## ordered Sn1.5Ge1.5N4 [No. 166], under biaxial strain of +0.75% in the (0001) plane
SevenNet-0 (machine-learned potential) results
volume per atom: 12.1 Å³ per atom

## VSn3S8 [No. 166]
PBE results
mean density of states in a window of roughly ±0.4 eV centred on EF: 0.419 states/eV per atom
spin polarization ratio near the Fermi energy: 58.97 %
maximum local spin moment: 0.916 Bohr magnetons

## SnMoS4 [No. 74], at a pressure of 1.5 GPa
RPBE results
calculated band-gap energy: 0.00 eV

## Sr3IrCr2O9 [No. 15]
PBE+U results
formation energy: -2.46 eV atom⁻¹

## RuIr2VO8 [No. 35]
PET-OMat-S (machine-learned potential) results
bulk modulus: 232 GPa

## Al3Ir [No. 194]
r2SCAN results
softest optical mode frequency at q = 0 (negative if unstable): 111.8 cm⁻¹

## Co4InTl [No. 187]
CHGNet 0.3.0 (machine-learned potential) results
volume per atom: 14.6 Å³ per atom

## zinc-blende SiGe [F-43m], +1.5% biaxial strain in the (001) plane, other dimensions held
PBEsol results
remark: without LO-TO splitting
maximum zone-center phonon frequency (no LO-TO splitting): 394 cm⁻¹
measured: Si0.5Ge0.5 (diamond-type random alloy, Fd-3m): highest zone-centre phonon 490 cm⁻¹ (film, 300 K, Raman scattering)